Formula; Space group; System; Functional; Remark; Result; experiment
Au8Mn3Cu; C2/m, #12; -; r2SCAN; doubtful: the cell and its end members may not have kept one structure; mixing enthalpy with respect to I4/mmm Au2Cu and I4/mmm Au2Mn 26.53 meV atom⁻¹; -
Sr2MnSnO6; I4/m; -2.4% biaxial strain in the (001) plane; r2SCAN; -; V/N 11.7 A^3/atom; -
Pd3PtGeSi3; P4mm, #99; -; PBEsol; -; V/N 14.5 A^3/atom; -
NiPSe3; C2/m; +2.4% biaxial strain in the (001) plane; HSE12s; not the ground state; magnetic moment 0.40 μ_B/atom; -
rock-salt germanium selenide; -; -; PBEsol+SOC; doubtful: the gap is so narrow that the bands may be crossed or inverted; theoretical minimum direct band gap 0.098 eV; GeSe (Pnma): smallest direct gap = 1.15 eV (single crystal, room-temperature absorption)
NaPS2; R3m, #160; -; PET-OMAD-S (machine-learned potential); -; V/N 18.4 A^3/atom; -
MgLa2Ag; Fm-3m, #225; -; PBEsol; -; "electronic density of states near the Fermi level (within about 0.2 eV) 1.287 states/eV per atom; average Fermi velocity 2.960 10⁵ m/s; direction-averaged Drude plasma frequency 4.151 eV; mean ρ0 × λ over crystal directions 12.52 10⁻¹⁶ Ω m²"; -
PbZn3Se2Te2; Amm2, #38; fixed PbCd3Se2Te2 cell; GW (G₀W₀@HSE06); -; theoretical band gap 1.88 eV; -
In4GaSb3As2; R3m, #160; -; PBEsol; -; V/N 30.8 A^3/atom; -
aluminum antimonide (AlSb); F-43m, #216; +2% (111) biaxial strain, out-of-plane dimension fixed; HSE06; -; theoretical band gap 1.53 eV; unstrained AlSb (zincblende, F-43m): band gap = 1.58 eV (300 K)
Sr2CrNbO6; C2/m, #12; external pressure of 6 GPa; PBEsol; "not the ground state; without LO-TO splitting"; highest phonon wavenumber at q = 0 (without LO–TO splitting) 835 cm^-1; -
ScCd2; P6/mmm, #191; fixed YCd2 cell; PBEsol; -; "ρλ perpendicular to the c-axis 12.86 10⁻¹⁶ Ω m²; product of resistivity and electron mean free path along the c direction 7.516 10⁻¹⁶ Ω m²"; -
Pd2AuSn2; C2/m, #12; -; HSE06; -; V/N 19.7 A^3/atom; -
ordered Ge0.375Si0.625C; P3m1, #156; -; AK13; -; hole eff. mass (directional harmonic avg.) 0.604 m0; -
TaSnSSe3; P3m1; -; optB88-vdW; without LO-TO splitting; highest phonon wavenumber at q = 0 (without LO–TO splitting) 320 cm^-1; -
Au2Cu2TiS4; I-42m; -; PBEsol; -; V/N 18.7 A^3/atom; -
Hf3TaN3; R3m; -; HSE06; -; V/N 12.9 A^3/atom; -
Ga2Al2N3P; P3m1, #156; +1.6% (0001) biaxial strain, out-of-plane dimension fixed; rev-vdW-DF2; -; "electronic density of states near the Fermi level (within about 0.2 eV) 0.048 states/eV per atom; ΔE vs. the undeformed cell 6.916 meV atom⁻¹; avg. in-plane stress (+ = tension) 5.176 GPa"; -
H3SI; R3m, #160; -; HSE06+D3; -; theoretical band gap 4.88 eV; -
BaCaAs2; P-6m2; +2% uniaxial strain along [1-100]; SG4; -; theoretical band gap 0.00 eV; -
YZrPSe; R3m, #160; -; LAK; -; E_f -1.62 eV atom⁻¹; -
Ta2Mo3; R-3m, #166; -; MS1; -; E_f -0.18 eV atom⁻¹; -
InGaO3; R3c, #161; (0001) biaxial strain, ε = +1.5%; r2SCAN; -; "a-axis lattice constant 5.332 Å; c 13.63 Å; mass per unit volume 6.905 g/cm3; average nearest-neighbor distance 1.988 Å; shortest O–X distance (X in the first shell) 1.952 Å; distance from oxygen to the furthest atom in its first coordination sphere 2.259 Å"; -
Ba2SnO4; Pbam; -; PET-OMat-S (machine-learned potential); -; bulk modulus K 88 GPa; -